Computed values

crystal	symmetry	functional	result	experimental value
Sc2SbAsO8	P-1, triclinic	r²SCAN	onset of strong absorption (10 per μm) 4.307 eV; reflectance at 589 nm 12.87 %; refractive index at 589 nm 2.119; extinction coefficient at 589 nm 0.000; refractive index at 193 nm 2.227; extinction coefficient at 193 nm 0.996	-
zinc-blende BP	-	QSGW	onset of strong absorption (10 per μm) 4.223 eV; reflectance at 589 nm 24.86 %; refractive index at 589 nm 2.989; extinction coefficient at 589 nm 0.000; refractive index at 193 nm 5.258; extinction coefficient at 193 nm 1.650	refractive index 3.1 (at 589 nm)
Ca2Ag3AuSi2S8	P2, monoclinic	r2SCAN0	onset of strong absorption (10 per μm) 4.352 eV; reflectance at 589 nm 16.85 %; refractive index at 589 nm 2.393; extinction coefficient at 589 nm 0.000; refractive index at 193 nm 2.800; extinction coefficient at 193 nm 1.316	-
PtSbAs	P2_13, cubic	r²SCAN	onset of strong absorption (10 per μm) 0.987 eV; reflectance at 589 nm 53.18 %; refractive index at 589 nm 5.209; extinction coefficient at 589 nm 2.440; refractive index at 193 nm 1.528; extinction coefficient at 193 nm 2.308	-
Bi7SbO4S8	I4mm, tetragonal	r2SCAN+D3(BJ)	onset of strong absorption (10 per μm) 1.592 eV; reflectance at 589 nm 44.20 %; refractive index at 589 nm 4.403; extinction coefficient at 589 nm 1.540; refractive index at 193 nm 1.201; extinction coefficient at 193 nm 2.251	-
Ga2SeSTe	Cc, monoclinic	HSE	onset of strong absorption (10 per μm) 3.453 eV; reflectance at 589 nm 19.83 %; refractive index at 589 nm 2.605; extinction coefficient at 589 nm 0.000; refractive index at 193 nm 2.396; extinction coefficient at 193 nm 1.953	-
beta-BeO	-	B3PW91	onset of strong absorption (10 per μm) 10.08 eV; reflectance at 589 nm 5.571 %; refractive index at 589 nm 1.618; extinction coefficient at 589 nm 0.000; refractive index at 193 nm 1.706; extinction coefficient at 193 nm 0.000	BeO (hexagonal, P63mc): refractive index 1.719 (293 K)
Ag2HgSiSe2Te2	Aem2, orthorhombic	GGA-PBEsol	onset of strong absorption (10 per μm) 1.385 eV; reflectance at 589 nm 34.13 %; extinction coefficient at 589 nm 1.357; refractive index at 193 nm 1.685; extinction coefficient at 193 nm 1.942	-
corundum-type In2O3	-	TM	onset of strong absorption (10 per μm) 2.897 eV; reflectance at 589 nm 16.74 %; refractive index at 589 nm 2.361; extinction coefficient at 589 nm 0.218; refractive index at 193 nm 2.118; extinction coefficient at 193 nm 0.963	In2O3 (Ia-3): refractive index 2.0778 (at 643.8 nm, minimum-deviation prism)
CsHg2TlSe4	I222, orthorhombic	LAK	onset of strong absorption (10 per μm) 2.187 eV; reflectance at 589 nm 28.92 %; refractive index at 589 nm 3.305; extinction coefficient at 589 nm 0.260; refractive index at 193 nm 1.728; extinction coefficient at 193 nm 1.294	-
ThTlAuSeS2	Cmcm, orthorhombic	GGA-PBEsol	onset of strong absorption (10 per μm) 2.126 eV; reflectance at 589 nm 37.36 %; refractive index at 589 nm 4.099; extinction coefficient at 589 nm 0.417; refractive index at 193 nm 1.856; extinction coefficient at 193 nm 1.799	-
SiO2	Ibam	TASK	onset of strong absorption (10 per μm) 10.72 eV; reflectance at 589 nm 3.276 %; refractive index at 589 nm 1.442; extinction coefficient at 589 nm 0.000; refractive index at 193 nm 1.508; extinction coefficient at 193 nm 0.000	SiO2 (amorphous, fused quartz): refractive index 1.46 (visible)